Computed values

boron carbide (B13C2) by DFT (r2SCAN) => atomic volume 7 Å³ per atom
double perovskite Ba2O6TaY (space group Fm-3m, cubic) by GW (G0W0@PBE) => calculated E_gap 4.8 eV; vs measured: band gap 4.6 eV (powder, diffuse reflectance)
GeO8Si3 (space group C2/m, monoclinic), -1.5% (100) biaxial strain by DFT-LDA => m_e* 0.54 m_e
OSb2SeTe (space group R3m, rhombohedral) by PBE+D3(BJ) => atomic volume 23 Å³ per atom
Cd3O4Zn (space group P-43m, cubic), +1% (001) biaxial strain by DFT (PBE) => volumetric mass density 6.203 g/cm³, average distance from each atom to its closest neighbor 2.091 Å, shortest O–neighbor distance in the first coordination shell 2.014 Å, maximum first-shell bond length around oxygen 2.221 Å, (001) out-of-plane strain -1.675 %
CuAu-ordered Ga2PAs (space group P-4m2) by DFT (PBEsol) => atomic volume 21 Å³ per atom
10H-CSi (space group P3m1, trigonal), uniaxial [1-100] strain of -1% by PBE0@PBE => calculated min. direct gap 4.789 eV; vs measured: unstrained CSi (3C, F-43m): smallest direct gap 6.0 eV (298 K)
N5Ti3VZr (space group I4mm, tetragonal) by RPBE => density of states N(E) averaged over approximately E_F ± 0.2 eV 0.517 states/eV per atom, spin polarization near the Fermi level 15.55 %, highest spin magnetic moment among all atomic sites 1.045 μB
NaCl-type LaTe, -0.75% (110) biaxial strain by PET-OMat-S (machine-learned potential) => atomic volume 34 Å³ per atom; vs measured: unstrained LaTe (Fm-3m): volume 33.11 Å³/atom (diffraction)
AuNaO8Re2 (space group I-4, tetragonal) by DFT (PBEsol) (remark: without LO-TO splitting) => maximum zone-center phonon frequency (no LO-TO splitting) 946 cm-1
La8Te (space group P-62m, hexagonal) by DFT (PBEsol) => volumetric mass density 6.762 g/cm³, average distance from each atom to its closest neighbor 3.376 Å, unit-cell edge length a 9.579 Å, c-axis lattice parameter 3.828 Å, average distance from the Te site to its 6 nearest neighbors 3.225 Å
rock-salt ClCs (space group Fm-3m, cubic) by DFT (PBE) (remark: without LO-TO splitting) => maximum zone-center phonon frequency (no LO-TO splitting) 87 cm-1; vs measured: ClCs (Pm-3m): highest zone-centre phonon 101 cm⁻¹ (film, far-infrared transmission)